Calculated properties

* CaCu5-type Co₅La, +0.5% uniaxial strain along [1-100]: PBEsol mean density of states in a window of roughly ±0.2 eV centred on E_F 1.577 states/eV per atom, spin polarization near E_F -79.35 %, maximum spin magnetic moment on a single atom 1.489 Bohr magnetons, E_strain 0.098 meV/atom, uniaxial normal stress (compression negative) 0.467 GPa [measured: unstrained Co5La (P6/mmm): ordered moment = 1.6 μB (for Co, 293 K, time-of-flight neutron powder diffraction)]